Calculated properties

orthorhombic YNiCu (space group Pmma, #51) was studied in DFT (r2SCAN), where its lattice parameter along the a axis equals 4.023 Å, its unit cell dimension b equals 3.703 Å, its c-axis length equals 7.121 Å, its volumetric mass density equals 6.612 g/cm³, its average distance from each atom to its closest neighbor equals 2.524 Å and its minimum interatomic distance equals 2.311 Å.

rhombohedral Sc$_{2}$ZnAl$_{3}$ (space group R$\bar{3}$m, #166) was studied in DFT (r2SCAN), where its lattice parameter along the a axis equals 5.343 Å and its c-axis length equals 12.79 Å.

Within DFT (r2SCAN), Mn substituting for Cr in Sc2CrC2 (space group C2/m) (1 in 6) is found to have a lattice parameter along the a axis of 10.24 Å, a unit cell dimension b of 4.694 Å, a c-axis length of 6.225 Å, an average of the 3 shortest interatomic distances from the doping site of 1.855 Å and a change in average atomic volume of -0.339 %.

Within DFT (r2SCAN), a Ba$_{Sr}$ center in tetragonal Sr$_{2}$CoPdN (space group P4/mmm, #123) (site fraction 1/12) is found to have a lattice parameter along the a axis of 5.408 Å, a c-axis length of 3.487 Å, an average of the 2 shortest interatomic distances from the doping site of 2.795 Å and a change in average atomic volume of 1.156 %.

Within r2SCAN+rVV10, trigonal NbWSe$_{3}$Te (space group P3m1, #156) is found to have a lattice parameter along the a axis of 3.437 Å and a c-axis length of 26.59 Å.

Ti5Co3 (space group P4/mmm) was studied in DFT (r2SCAN), where its lattice parameter along the a axis equals 2.991 Å and its c-axis length equals 12.69 Å.

Within DFT (r2SCAN), a Pt$_{Au}$ center in hexagonal NbAu$_{2}$ (space group P6/mmm, #191) (x_Pt = 3.12%) is found to have a lattice parameter along the a axis of 4.653 Å, a c-axis length of 2.747 Å, an average of the 11 shortest interatomic distances from the doping site of 2.843 Å and a change in average atomic volume of -0.225 %.

A Pb$_{Si}$ center in chalcopyrite CdSiP$_{2}$ (site fraction 1/8) was studied in hybrid DFT (HSE06), where its lattice parameter along the a axis equals 5.732 Å, its c-axis length equals 10.66 Å, its average of the 4 shortest interatomic distances from the doping site equals 2.556 Å and its change in average atomic volume equals 2.994 %.

Within DFT (PBEsol), a Pt$_{Al}$ center in D03 Fe$_{3}$Al (site fraction 1/8) is found to have a lattice parameter along the a axis of 5.683 Å, an average of the 8 shortest interatomic distances from the doping site of 2.494 Å and a change in average atomic volume of 1.279 %.

orthorhombic Ta$_{3}$Co$_{4}$Ge$_{2}$Si$_{2}$ (space group Immm, #71) was studied in DFT (r2SCAN), where its lattice parameter along the a axis equals 3.710 Å, its unit cell dimension b equals 6.357 Å, its c-axis length equals 12.29 Å, its volumetric mass density equals 11.23 g/cm³, its average distance from each atom to its closest neighbor equals 2.391 Å and its average bond length from Ta to its 6 closest atoms equals 2.676 Å.

Within DFT (r2SCAN), a P$_{Se}$ center (site 3 of 3) in a sheet of Pt$_{3}$TeS$_{2}$Se$_{3}$ (site fraction 1/9) is found to have a lattice parameter along the a axis of 3.694 Å, a unit cell dimension b of 19.21 Å, a thickness between the outermost atoms of 2.849 Å, an average of the 3 shortest interatomic distances from the doping site of 2.348 Å and a change in the in-plane area per atom of 0.243 %.

A Pt$_{As}$ center in tetragonal NbAs (space group I4$_{1}$md, #109) (site fraction 1/18) was studied in DFT (r2SCAN), where its lattice parameter along the a axis equals 3.461 Å, its c-axis length equals 11.81 Å, its average of the 6 shortest interatomic distances from the doping site equals 2.672 Å and its change in average atomic volume equals 0.581 %.

Within r2SCAN+D3(BJ), monoclinic InGaSe$_{3}$ (space group C2/m, #12) is found to have a lattice parameter along the a axis of 13.23 Å, a unit cell dimension b of 3.847 Å and a c-axis length of 10.44 Å.

Within DFT (r2SCAN), Sr3TaTi2O9 (space group P-3m1) is found to have a lattice parameter along the a axis of 5.589 Å and a c-axis length of 6.855 Å.

orthorhombic Zn$_{3}$S$_{2}$Te (space group Imm2, #44) was studied in hybrid DFT (HSE06), where its lattice parameter along the a axis equals 4.011 Å, its unit cell dimension b equals 12.03 Å, its c-axis length equals 5.643 Å, its volumetric mass density equals 4.732 g/cm³, its average distance from each atom to its closest neighbor equals 2.399 Å and its minimum interatomic distance equals 2.356 Å.

M-DyNbO$_{4}$ was studied in DFT (PBEsol), where its lattice parameter along the a axis equals 7.002 Å, its unit cell dimension b equals 10.92 Å, its c-axis length equals 5.058 Å, its volumetric mass density equals 7.284 g/cm³, its average distance from each atom to its closest neighbor equals 1.954 Å and its lattice angle β of the conventional cell equals 131.2 °. As measured, it has b = 11 Å (diffraction, on the paper's own axes).